{"compound": "Mg2Zn4SeTe5", "space_group": "P3m1, No. 156", "method": "LDA", "theoretical largest spacing between adjacent energy levels near the Fermi level [eV]": 0.911, "theoretical HOMO-LUMO energy gap ΔEHL [eV]": 0.911}
{"compound": "MgVI4", "space_group": "R-3m, No. 166", "system": "lithium incorporated on the magnesium sublattice, 1 in 4", "method": "r²SCAN+D3(BJ)", "substitutional energy [eV]": 1.19}
{"compound": "TiCl2", "space_group": "Cm", "method": "PET-OMat-S+D3(BJ) (machine-learned potential)", "volume [A^3/atom]": 18.9}
{"compound": "Ba5Pd2Sn", "space_group": "Fmmm, No. 69", "system": "neutral palladium vacancy (site 2 of 2), 32-atom cell", "method": "HSEsol", "remark": "doubtful", "theoretical largest spacing between adjacent energy levels near the Fermi level [eV]": 0.216, "theoretical HOMO-LUMO energy gap ΔEHL [eV]": 0.216, "cell spin magnetic moment [Bohr magnetons]": 2}
{"compound": "Sc5HfCu4", "space_group": "P4/mmm, No. 123", "method": "r²SCAN+SOC", "N(E) within ~0.4 eV of EF [states/eV per atom]": 0.837}
{"compound": "Be4CdTe5 (100) surface", "space_group": "I-4m2, No. 119", "system": "4.1 Å film", "method": "HSE06", "theoretical bandgap [eV]": 2.66}
{"compound": "Ca2YGa6 (10-10) surface", "space_group": "P6/mmm, No. 191", "system": "19.0 Å film", "method": "HSE12s", "N(E) within ~0.2 eV of EF [states/eV per atom]": 0.406}
{"compound": "Ga2Al3As4Sb", "space_group": "Imm2", "system": "(010) surface, 8.2 Å film", "method": "HISS", "remark": "doubtful: it includes the strain energy of another functional's geometry", "surface energy γ [J m-2]": 0.77}
{"compound": "Nb2SnO6", "space_group": "C2/m, No. 12", "method": "r2SCAN", "volume [A^3/atom]": 14.4, "experiment": "Nb2SnO6 (C2/c): volume 12.87 Å³/atom (diffraction)"}
{"compound": "SrCa2Al", "system": "thin (110)-oriented layer, about 8 Å thick (on the ordered crystal's own axes)", "method": "PBEsol", "theoretical bandgap [eV]": 0.00}
{"compound": "BaPd6Ge4", "space_group": "P-6m2, No. 187", "system": "neutral germanium vacancy (9-fold site), 33-atom cell, from the pure elements", "method": "r2SCAN", "energy of formation [eV]": 1.84}
{"compound": "MgLa2P2", "space_group": "P4/mbm", "system": "(100) surface, 11.5 Å film", "method": "PBEsol", "work function [eV]": 2.94}
{"compound": "1T-PtS2", "system": "tantalum incorporated on the platinum sublattice, 1 in 9", "method": "r²SCAN+rVV10", "cell spin magnetic moment [Bohr magnetons]": 1.001, "largest atomic spin magnetic moment [Bohr magnetons]": 0.323}
{"compound": "PuAl4 (100) surface", "space_group": "Imma, No. 74", "system": "6.6 Å film", "method": "PBEsol", "remark": "not the ground state", "work function [eV]": 3.66}
{"compound": "Ba2Au4Ga3Sb", "space_group": "C222, No. 21", "method": "HSE06", "N(E) within ~0.4 eV of EF [states/eV per atom]": 0.412}
{"compound": "Sr2Au4Ge3As", "space_group": "P-4m2", "system": "neutral Ge vacancy (4-fold site), 30-atom cell, from the pure elements", "method": "PBEsol", "energy of formation [eV]": 0.44}